{"compound": "low-temperature orthorhombic La2NiO4", "method": "DFT-HSE06", "remark": "doubtful: the run may have ended in a false, metastable or unconverged electronic or spin state", "calculated band gap [eV]": 0.00, "lab value": "band gap 4.0 eV (charge-transfer gap from optical and X-ray absorption spectra)"}
{"compound": "Ba2TaGeO6", "space_group": "P4/mmm", "system": "on the lattice of Ba2TaSnO6", "method": "DFT-HSE06", "calculated band gap [eV]": 0.00}
{"compound": "CdSe", "space_group": "R-3m, #166", "method": "B3LYP", "calculated band gap [eV]": 1.88, "lab value": "CdSe (hexagonal (α)): band gap 1.7 eV (direct)"}
{"compound": "Na2LiFeH6", "space_group": "P-3m1, #164", "system": "all spins aligned parallel", "method": "LDA (VWN)", "calculated band gap [eV]": 0.00}
{"compound": "orthorhombic YCrO3", "system": "under uniaxial strain of +1.6% in the [100] direction", "method": "DFT-HSE06", "remark": "not the ground state", "calculated band gap [eV]": 4.01}
{"compound": "NiAs-type IrSn", "space_group": "P63/mmc, #194", "system": "under 12 GPa", "method": "sX-LDA", "calculated band gap [eV]": 0.00}
{"compound": "Ba2CaS3", "space_group": "P-3m1, #164", "method": "DD-r2SCANH", "calculated band gap [eV]": 3.65}
{"compound": "Ge3Si3N8", "space_group": "R3", "system": "-1.5% biaxial strain in the (0001) plane", "method": "GW (G₀W₀@r2SCAN)", "calculated band gap [eV]": 5.19}
{"compound": "ordered Cd0.25Hg0.25Zn0.5S", "space_group": "Aem2, #39", "method": "N12", "calculated band gap [eV]": 1.36}
{"compound": "A-La2O3", "method": "DFT-r2SCAN", "calculated band gap [eV]": 4.24, "lab value": "band gap 5.4 eV"}
{"compound": "AsSe2", "space_group": "C2/m, #12", "system": "under 2 GPa", "method": "TPSS", "calculated band gap [eV]": 0.50}
{"compound": "Ba6SiGeO2", "space_group": "P4/mmm", "method": "DFT-HSE06", "calculated band gap [eV]": 0.00}
{"compound": "C6H2F4O2", "space_group": "P21/c", "system": "+2% biaxial strain in the (010) plane", "method": "DD-RSH-CAM", "calculated band gap [eV]": 6.61}
{"compound": "C8H6F3NO", "space_group": "P-1", "system": "at 4.5 GPa", "method": "HSE06+D3(BJ)", "calculated band gap [eV]": 4.13}
{"compound": "LiZrNiIn", "space_group": "P4/nmm, #129", "method": "mTASK", "calculated band gap [eV]": 0.00}
{"compound": "P2-NaCoO2", "method": "B3PW91", "calculated band gap [eV]": 4.04}
{"compound": "BaAl2Zr2O8", "space_group": "P-3", "method": "LDA+U", "calculated band gap [eV]": 4.19}
{"compound": "Pb3Zn2S5", "space_group": "I-4m2, #119", "method": "DFT-r2SCAN", "calculated band gap [eV]": 0.63}
{"compound": "SnGe5SeTe5", "space_group": "Cm", "system": "+1.5% uniaxial strain along [001]", "method": "DFT-HSE06", "calculated band gap [eV]": 0.69}
{"compound": "B19 WIr", "system": "under uniaxial strain of +2.4% in the [001] direction", "method": "r2SCAN+D3(BJ)", "calculated band gap [eV]": 0.00}
{"compound": "akimotoite (MgSiO3)", "space_group": "R-3", "system": "+1.5% biaxial strain in the (11-20) plane", "method": "DFT-HSE06", "calculated band gap [eV]": 7.89, "lab value": "unstrained MgSiO3 (enstatite, Pbca): band gap 8.8 eV (300 K, normal-incidence specular reflectance)"}
{"compound": "KRb3Na2Ir2Br12", "space_group": "Cm", "method": "DFT-HSE06", "calculated band gap [eV]": 3.13}
{"compound": "Ni3Pt2Ga", "space_group": "Cmmm, #65", "method": "DFT-r2SCAN", "calculated band gap [eV]": 0.00}
{"compound": "ordered YGa0.5Al0.5N2", "space_group": "C2/m, #12", "method": "TASK", "calculated band gap [eV]": 2.02}